Computed values

NbPdGe (P6₃mc, no. 186) by DFT (PBEsol) -> formation enthalpy -0.4 eV/atom
Mg4ZnCd3In4 (P-43m) by hybrid DFT (HSE06) -> formation enthalpy 0.0 eV/atom
In₂AlN₂Sb (P3m1, no. 156) by r2SCAN+SOC -> formation enthalpy -0.2 eV/atom
GaBP₂ (P4̄m2, no. 115) by DFT (PBEsol) -> formation enthalpy -0.2 eV/atom
BaAlSb₂O₈ (P3̄m1, no. 164) by DFT-LDA -> formation enthalpy -2.0 eV/atom
ScAgF₄ (P4/mmm, no. 123) by rev-vdW-DF2 -> formation enthalpy -3.0 eV/atom
rubidium hexachlorostannate(IV) (P3̄m1, no. 164) by DFT (r2SCAN) -> formation enthalpy -1.7 eV/atom [experimental value: Rb2SnCl6 (Fm-3m): formation enthalpy -1529 kJ/mol (powder, 298 K, solution calorimetry)]
CoCN2 (P63/mmc) by hybrid DFT (HSE06) (remark: doubtful: a missing or small moment may come from starting with too little spin, or none) -> formation enthalpy 0.3 eV/atom
In₅AlN₃As₃ (P3m1, no. 156) by SCAN (remark: doubtful: it includes the strain energy of another functional's geometry) -> formation enthalpy -0.1 eV/atom
Ga₃AlSbAs₃ (P3m1, no. 156) by DFT (r2SCAN) -> formation enthalpy -0.4 eV/atom
Pt₂IBr₃ (P1, no. 1) by PET-OMat-S (machine-learned potential) -> formation enthalpy -0.4 eV/atom
SrBa₃S₄ (R3̄m, no. 166) by AM05 -> formation enthalpy -2.1 eV/atom
Mg₃Y₃Zn₂Al (P6̄2m, no. 189) by DFT-LDA -> formation enthalpy -0.3 eV/atom
Rb₃K₃TeS₂Se₃ (R3, no. 146) by DFT-LDA (remark: doubtful: it includes the strain energy of another functional's geometry) -> formation enthalpy -0.9 eV/atom
CsRbLi4F6 (Cmmm) by PET-MAD-S 1.6 (machine-learned potential) -> formation enthalpy -3.1 eV/atom
BaAg₂SiS₃Se (P1, no. 1) by hybrid DFT (HSE06) (remark: doubtful) -> formation enthalpy -1.0 eV/atom
MoW₃O₁₂ (Cm, no. 8) by DFT (r2SCAN) -> formation enthalpy -2.2 eV/atom
ZrNbAs₂ (P6̄m2, no. 187) by DFT (PBEsol) -> formation enthalpy -0.8 eV/atom
RuRhCdSn (F4̄3m, no. 216) by RPA@r2SCAN -> formation enthalpy -0.2 eV/atom
K₂NaP (F4̄3m, no. 216) by DFT (r2SCAN) -> formation enthalpy -0.3 eV/atom
Cu₃S₂ (R32, no. 155) by DFT (r2SCAN) -> formation enthalpy -0.2 eV/atom
Li₂MgZnSb₂ (P4̄m2, no. 115) by PET-OMat-S (machine-learned potential) -> formation enthalpy -0.4 eV/atom
Nb₃Mo₃RuRh (Pmm2, no. 25) by PET-OMat-S (machine-learned potential) -> formation enthalpy -0.1 eV/atom
PbSnS₂ (Pmc2₁, no. 26) by PET-OMat-S (machine-learned potential) (remark: doubtful: it includes the strain energy of another functional's geometry) -> formation enthalpy -0.5 eV/atom
Ga₂Al₂N₃Sb (Cmm2, no. 35) by MS-PBEl (remark: doubtful: it includes the strain energy of another functional's geometry) -> formation enthalpy -0.1 eV/atom
WIrCu (P4/nmm, no. 129) by rSCAN (remark: doubtful: it includes the strain energy of another functional's geometry) -> formation enthalpy 0.0 eV/atom
LaS2 (C2/m) by DFT (r2SCAN) -> formation enthalpy -2.1 eV/atom [experimental value: LaS2 (phase not stated): formation enthalpy -148.3 kcal/mol (298 K)]
Mg2NCl (R-3m) by PET-OMat-S+D3(BJ) (machine-learned potential) -> formation enthalpy -1.4 eV/atom
Ta₂Te (P4/nmm, no. 129) by optB88-vdW -> formation enthalpy -0.2 eV/atom
MgSnZn₂O₄ (Pmm2, no. 25) by rVV10 -> formation enthalpy -1.8 eV/atom
Na₂CaPbBr₆ (R3, no. 146) by DFT (PBEsol) -> formation enthalpy -1.6 eV/atom
Cd₂ZnS₂Te (P3m1, no. 156) by r2SCAN+D3(BJ) -> formation enthalpy -0.7 eV/atom